Computed values

DFT-PBEsol gives Al4AsP3O16 in I-4 (remark: doubtful) a hole effective mass mh* harmonically averaged over directions of 6.721 m0.
mBJ gives Ti₂ZrHfPb₄O₁₂ in I4mm, tetragonal a hole effective mass mh* harmonically averaged over directions of 0.629 m0.
DFT-PBE gives HgCdMg₆F₁₆ in C2/m, monoclinic (remark: doubtful: the cell isn't fully relaxed) a hole effective mass mh* harmonically averaged over directions of 5.577 m0 and a mixing enthalpy with respect to P2/m Mg₃CdF₈ and P2/m Mg₃HgF₈ of 1.132 meV/atom.
r2SCAN+rVV10 predicts that TiHfGe₂Te₈ in Cm, monoclinic (remark: doubtful: the gap is so narrow that the bands may be inverted) has a hole effective mass mh* harmonically averaged over directions of 0.368 m0.
DFT (LDA) predicts that HfBa₂Si₂O₈ in P4bm, tetragonal (remark: doubtful) has a hole effective mass mh* harmonically averaged over directions of 3.196 m0.
DFT-PBE gives Li3NbTe3S in R3m a hole effective mass mh* harmonically averaged over directions of 0.973 m0, an arithmetic mean of the Voigt and Reuss shear moduli of 5.67 GPa, a Young's modulus (Voigt–Reuss–Hill average) of 14.25 GPa, a highest zone-center phonon frequency of the computed cell of 442.0 cm⁻¹, a mixing enthalpy with respect to P-43m Li₃NbS₄ and P-43m Li₃NbTe₄ of -7.387 meV/atom and a ν (Hill average) of 0.256.
Experimentally, MoS2 (2H, P63/mmc) has a hole mass of 0.8 m_e (in the basal plane, 20 K, ARPES). PBE+D3(BJ) gives 3R-MoS₂ a hole effective mass mh* harmonically averaged over directions of 0.686 m0.
rev-vdW-DF2 gives a nanosheet of BAs in P3m1, trigonal (2 ML) (remark: doubtful) a hole effective mass mh* harmonically averaged over directions of 0.341 m0.
DFT (LDA) gives Ga₃AsPN in P2₁, monoclinic (remark: doubtful) a hole effective mass mh* harmonically averaged over directions of 0.278 m0.
DFT-PBE gives AlBiLa₂O₆ in R-3, rhombohedral a hole effective mass mh* harmonically averaged over directions of 2.034 m0, an arithmetic mean of the Voigt and Reuss shear moduli of 43.69 GPa, a Young's modulus (Voigt–Reuss–Hill average) of 116.8 GPa, a second-order elastic constant C11 of 230.7 GPa, a second-order elastic constant C12 of 103.3 GPa and a second-order elastic constant C13 of 58.44 GPa.
DFT-PBEsol gives HgCd₄MgS₆ in Cm, monoclinic a hole effective mass mh* harmonically averaged over directions of 0.346 m0.
DFT-r2SCAN predicts that AlInP₂ in Cm, monoclinic has a hole effective mass mh* harmonically averaged over directions of 0.366 m0.
DFT-r2SCAN predicts that CdSnSi2O7 in C2 has a hole effective mass mh* harmonically averaged over directions of 1.766 m0.
DFT (LDA) predicts that Ga₃AlSeS₃ in P3m1, trigonal has a hole effective mass mh* harmonically averaged over directions of 0.373 m0.
GLLB-SC predicts that a nanosheet of portlandite CaH₂O₂ (1L) has a hole effective mass mh* harmonically averaged over directions of 1.671 m0.
DFT-PBE predicts that In₂AlCu₃O₆ in C2/m, monoclinic (remark: doubtful) has a hole effective mass mh* harmonically averaged over directions of 4.891 m0.
PBE+D3(BJ) predicts that a sheet of β-GaS in P63/mmc (1 layer) (remark: doubtful) has a hole effective mass mh* harmonically averaged over directions of 3.530 m0.
r2SCAN+D3(BJ) gives a nanosheet of ZrHfSe₄ in P2/c, monoclinic (1L) a hole effective mass mh* harmonically averaged over directions of 0.197 m0.
DFT-PBEsol gives SnC₃Si₈ in Cm, monoclinic a hole effective mass mh* harmonically averaged over directions of 0.319 m0, an arithmetic mean of the Voigt and Reuss shear moduli of 86.41 GPa, a Young's modulus (Voigt–Reuss–Hill average) of 211.2 GPa, a highest zone-center phonon frequency of the computed cell of 813.1 cm⁻¹, a mixing enthalpy with respect to Cm SnSi₂ and Cm CSi₂ of -46.56 meV/atom and a ν (Hill average) of 0.222.
vdW-DF-cx predicts that PtSn₃Se₈ in C2/m, monoclinic has a hole effective mass mh* harmonically averaged over directions of 0.240 m0.
optB88-vdW gives Pb6SeS5 in C2/m (remark: doubtful) a hole effective mass mh* harmonically averaged over directions of 0.136 m0.
DFT-PBE gives Cd₄MgSe₃Te₂ in R3m, rhombohedral a hole effective mass mh* harmonically averaged over directions of 0.217 m0.
DFT-r2SCAN gives PbSn₂Cs₃I₉ in P-3m1, trigonal a hole effective mass mh* harmonically averaged over directions of 0.077 m0.
DFT-PBEsol predicts that AlGa₂P₂As in Imm2, orthorhombic has a hole effective mass mh* harmonically averaged over directions of 0.213 m0, an arithmetic mean of the Voigt and Reuss shear moduli of 47.47 GPa, a Young's modulus (Voigt–Reuss–Hill average) of 119.0 GPa, a ν (Hill average) of 0.253 and a HV (empirical estimate) of 7.168 GPa.